Task: estimate the r²SCAN result for Al2Ge2O7 [Fd-3m].
Answer: volume 9.2 Å³ per atom
Measurements on Al2Ge2O7 (C2/c) find a volume of 11.39 Å³/atom (diffraction).